First-principles data

| crystal | space group | system | theory | remark | result | measured |
|---|---|---|---|---|---|---|
| V2ZrHfO8 | C222 | - | CHGNet 0.3.0 (machine-learned potential) | - | lowest zone-center optical phonon frequency (negative if imaginary) -414.2 cm-1 | - |
| Sn2GeSiO8 | Pm | -0.75% biaxial strain in the (001) plane | PBEsol | - | hole effective mass mh* harmonically averaged over directions 1.626 m_e; strain energy per atom 1.202 meV/atom; mean in-plane stress σ∥ (positive = tensile) -2.247 GPa | - |
| ilmenite-type ZnGeO3 | - | - | PBE | - | mass per unit volume 5.970 g/cm^3; average nearest-neighbor distance ⟨dNN⟩ 1.926 Å; lattice parameter a 5.045 Å; lattice parameter c 14.08 Å; mean bond length between the Ge site and its 6 nearest neighbours 1.932 Å | a = 4.957, c = 13.86 Å (ilmenite type, high-pressure phase) |
| ZnSnO2 | Cm | - | PBE+D3(BJ) | - | lattice parameter a 14.03 Å; b-axis length 5.412 Å; lattice parameter c 5.209 Å; mass per unit volume 5.498 g/cm^3; average nearest-neighbor distance ⟨dNN⟩ 2.097 Å; angle β between the conventional lattice vectors a and c 98.02 deg | - |
| CsCl-type CsI | Pm-3m | - | r²SCAN+D3(BJ) | - | mean atomic volume 47.7 Å³ per atom | volume = 47.62 Å³/atom (diffraction) |
| AlAs | - | - | PBE+D3(BJ) | - | isotropic shear modulus μ (Hill approximation) 39.95 GPa; E_Hill 101.1 GPa; C11 107.2 GPa; C12 54.01 GPa; C44 52.48 GPa | shear modulus = 44 GPa, Young's modulus = 116 GPa, C11 = 119 GPa (zincblende, 298 K), C12 = 57 GPa, C44 = 59.5 GPa (zinc blende, 300 K) |
| Mo3NaSe3 | P6_3/m | -1.5% biaxial strain in (11-20), no Poisson relaxation | PBE | - | strain energy per atom 5.407 meV/atom; mean in-plane stress σ∥ (positive = tensile) -2.513 GPa | - |
| CoNiSi4 | P4/mmm | at 1.5 GPa | CHGNet 0.3.0 (machine-learned potential) | - | mean atomic volume 12.9 Å³ per atom | - |
| CeLaOs4 | F-43m | - | PBEsol | - | formation energy per atom -0.10 eV/atom | - |
| InTe | R3m | - | r²SCAN+D3(BJ) | without LO-TO splitting | highest phonon wavenumber at q = 0 (without LO–TO splitting) 206 cm-1 | - |
| Mo2WS6 | Cm | +1.5% axial strain along [010] at fixed cross-section | optB88-vdW | - | calculated min. direct gap 1.278 eV | - |
| NbTaTiN3 | C2/c | - | r2SCAN | - | formation energy per atom -1.42 eV/atom | - |
| hcp Y | P6_3/mmc | +1.5% axial strain along [11-20] at fixed cross-section | MEAM (force field) | without LO-TO splitting | highest phonon wavenumber at q = 0 (without LO–TO splitting) 136 cm-1 | - |
| CaRuO3 | Imma | - | revPBE | - | net spin moment 0.38 Bohr magnetons per atom | - |
| Ge3Hf3N8 | P-6 | - | PBEsol | - | effective mass of electrons 0.33 m_e | - |
| GeSe | - | nanosheet, uniaxial strain of +6% parallel to the shortest primitive vector | PBEsol | doubtful: the k-points may have missed a band edge, or a crossing of bands | calculated min. direct gap 0.919 eV | - |